DFT results

Q: What does DFT-r2SCAN give for SrCo2Ge2 (space group I4/mmm)?
A: The ρ_calc is 6.671 g/cm³, the mean NN distance is 2.497 Å, the unit cell dimension a is 3.987 Å, the unit-cell edge length c is 10.98 Å and the average nearest-neighbor distance at the 4-coordinate Co site is 2.314 Å.
As measured, it has a = 4.071, c = 10.683 Å (powder XRD).

Q: What does MACE-MPA-0 (machine-learned potential) give for Al4P3Sb (space group P3m1) (remark: without LO-TO splitting)?
A: The highest-frequency Γ mode without LO–TO splitting is 441 1/cm.

Task: estimate the DFT-r2SCAN result for AlV2 (space group I4/mmm).
Answer: average volume per atom 14.0 A^3/atom

Q: What does DFT-PBEsol give for FeIr7 (space group Fm-3m) (at p = 20 GPa) (remark: not the ground state)?
A: The average volume per atom is 13.0 A^3/atom.